Crystal & Space group & System & measured & Functional & Remark & Result \\
\hline
TiHf2TaSi4 & Pmmm & -1.5% uniaxial strain along [100] & - & optB88-vdW & - & density of states within about 0.2 eV of the Fermi level 0.517 states/eV per atom \\
CsScSe₂O₈ & P-3m1, #164 & - & - & GAM & - & energy of formation -1.33 eV per atom \\
Al₂AuS₃I & Cm, #8 & - & - & vdW-DF-C09 & - & hole mass (harmonic mean over directions) 1.159 m_e \\
CdRb₂CsF₅ & Immm, #71 & -1.5% biaxial strain parallel to (100) & - & HSE06 & - & longest distance from Rb to its first shell of neighbours 2.944 Å; strain normal to the (100) plane 0.874 % \\
C₄H₁₀F₄SiS₂ & P2₁/c, #14 & - & - & SCAN0 & - & calculated smallest direct gap 7.696 eV \\
C₇H₈N₂O₂ & Cc, #9 & - & - & r2SCAN+D3(BJ) & - & energy of formation -0.18 eV per atom \\
Bi₄Rh₃CoP₄ & P1, #1 & -3% biaxial strain parallel to (100) & - & PBEsol & - & calculated band gap 0.00 eV \\
TlCoRhTi & F-43m, #216 & - & - & r²SCAN & - & energy of formation -0.22 eV per atom \\
Al₅NiPtBa & Imm2, #44 & - & - & LDA & doubtful: it includes the strain energy of another functional's geometry & energy of formation -0.66 eV per atom \\
boron phosphide (BP) & P6₃/mmc, #194 & - & - & r²SCAN & - & hole mass (harmonic mean over directions) 0.363 m_e \\
InCoSc₃ & P6₃/mmc, #194 & - & - & MACE-MPA-0 (machine-learned potential) & - & elastic constant C44 39.49 GPa; Poisson's ratio (Hill average) 0.271; longitudinal speed of sound in a polycrystal 4.639 km/s; transverse speed of sound in a polycrystal 2.601 km/s; elastic Debye temperature 313.1 K \\
Cu₃FeNb₄ & P4/mmm, #123 & - & - & optB88-vdW & - & density of states within about 0.2 eV of the Fermi level 1.050 states/eV per atom \\
C8H6BrN3O2 & P-1 & -2.4% biaxial strain in the (001) plane & unstrained C8H6BrN3O2 (P-1): volume = 11.27 Å³/atom (298 K, diffraction) & r2SCAN+D3(BJ) & - & volume 10.3 Å³ per atom \\
C₈H₆Se₂ & P2₁/c, #14 & - & - & r2SCAN+D3(BJ) & - & hole mass (harmonic mean over directions) 2.393 m_e \\
Fe2Co3Ge & C2/m & - & - & r²SCAN & - & net moment 1.72 μB per atom \\
PuB₂C & R-3m, #166 & +4.5% biaxial strain parallel to (10-10) & unstrained PuB2C (R-3m): band gap = 0 eV (a metal, no gap) & r²SCAN & - & calculated band gap 0.00 eV \\
Nb₄Zr & C2/m, #12 & - & - & PBEsol & without LO-TO splitting & top optical phonon 171 cm⁻¹ \\
FeY₂BaO₆ & R-3, #148 & - & - & PBEsol & - & calculated band gap 0.00 eV \\
Bi₂SnCu & I-42d, #122 & - & - & PET-OMAD-S (machine-learned potential) & - & bulk modulus 45 GPa \\
Sr2CaBi2 & Cmc21 & +3% biaxial strain in the (001) plane, other dimensions held & - & PBEsol & doubtful: the gap is so narrow that the bands may be crossed or inverted & calculated band gap 0.06 eV \\
NiPtZr₂Si₂ & R3m, #160 & - & - & RPA@r2SCAN & - & energy of formation -0.88 eV per atom \\
La₂SbSe & Fd-3m, #227 & +1.2% biaxial strain parallel to (001) & - & OFR2 & doubtful: differences from other cells or methods may come from unequal k-meshes, smearings or other settings & density of states within about 0.4 eV of the Fermi level 0.493 states/eV per atom \\
Cu₂LiSc₂ & I4/mmm, #139 & keeping the Sc₂PtCu₂ lattice & - & PBEsol & - & elastic constant C33 134.8 GPa; elastic constant C44 42.48 GPa; Poisson's ratio (Hill average) 0.322; longitudinal speed of sound in a polycrystal 5.282 km/s; transverse speed of sound in a polycrystal 2.707 km/s; elastic Debye temperature 360.8 K \\
NiCoPt₄ & P4/nmm, #129 & shear strain of +1.5% between the [110] and [001] directions & - & r²SCAN & - & net moment 0.73 μB per atom \\